Crystal; Symmetry; Functional; Remark; Atomic volume [Å³/atom]; experiment
SnSeCNF; Pnma; optPBE-vdW; -; 21.5; -
Pd3 Se4; C2/m; DFT (r2SCAN); -; 19.7; -
Ga2Te2Se; Cc; PET-OMat-S+D3(BJ) (machine-learned potential); -; 28.9; -
IrGe2; Fm-3m; DFT (r2SCAN); -; 17.3; -
Al1 Cu12 Ti3; Fmm2; DFT-PBEsol; -; 12.3; -
Ca1 Mg1 P2 Se1 Te5; P1; MACE-MPA-0+D3(BJ) (machine-learned potential); -; 29.1; -
Y3TiO6; R3; DFT (r2SCAN); -; 13.4; -
C1 Fe1 La1 N1; P4/nmm; MACE-MPA-0 (machine-learned potential); -; 12.1; -
trirutile Ta2VO6; -; DFT-PBEsol; not the ground state; 11.3; volume = 11.05 Å³/atom (diffraction)
Cr3 Sn1; Pm-3n; hybrid DFT (HSE06); -; 13.2; -
As2 Ga6 N1 P2 Sb1; Pm; DFT (r2SCAN); -; 20.7; -
CaNi2Ga2; I4/mmm; DFT-PBEsol; -; 16.2; -
ordered Pd5Se0.5S0.5; P-1; PET-OMat-S (machine-learned potential); -; 15.4; -
Nb2 Se1; P4/nmm; r2SCAN+D3(BJ); -; 18.7; Nb2 Se1 (C2/m): volume = 18.51 Å³/atom (diffraction)
Ca3InO; P63/mmc; DFT (r2SCAN); -; 23.9; -
Ag4C4N4Te3S; Pm; DFT-PBEsol; -; 24.0; -